DFT results

| Compound | Space group | System | Functional | Calculated band gap [eV] | lab value |
|---|---|---|---|---|---|
| cooperite (PtS) | - | - | TPSS | 0.5 | band gap 1.4 eV (powder, diffuse reflectance) |
| rock-salt BaSe | Fm-3m | - | HSE06@PBE | 2.7 | band gap 3.7 eV |
| CaGaC | P4/nmm | - | PBEsol | 0.0 | - |
| ordered K0.5Na0.5F | P4/mmm | - | HSE06@PBE | 7.8 | - |
| cubic BP | - | P = 12 GPa | GLLB-SC | 1.7 | BP (F-43m) at ambient pressure: band gap 2.0 eV (298 K) |
| SrCu2As2 | I4/mmm | - | r2SCAN | 0.0 | band gap 0 eV (a metal, no gap) |
| rock-salt NaCl | - | - | PBEsol | 5.0 | band gap 8.97 eV |
| CdS | P63/mmc | - | PBE | 0.5 | CdS (wurtzite, zincblende): band gap 2.42 eV (300 K, direct) |
| rutile-type IrO2 | - | - | SCAN | 0.0 | band gap 0 eV (rutile, metallic, no gap) |
| rock-salt AgCl | Fm-3m | - | HSE06@PBE | 2.4 | band gap 3.2 eV (rock-salt, 300 K, indirect) |
| diamond (C) | - | P = 8 GPa | PBE0@PBE | 6.0 | C (diamond, Fd-3m): band gap 5.47 eV (undoped) |
| CrB | I41/amd | on the lattice of WB | PBEsol | 0.0 | unstrained CrB (orthorhombic, Bf type, Cmcm): band gap 0 eV (metallic, no gap) |
| c-BN | - | -1.5% equibiaxial strain in (001) | PBE | 4.3 | unstrained BN (cubic, F-43m): band gap 6.0 eV |
| HfTaCN | P4/mmm | - | r2SCAN | 0.0 | - |
| fluorite CdF2 | - | P = 6 GPa | GW (G0W0@PBE) | 5.7 | CdF2 (Fm-3m) at ambient pressure: band gap 8.0 eV (approximate value) |
| ZnSiN2 | R-3m | +1.6% equibiaxial strain in (0001) | PBEsol | 2.0 | - |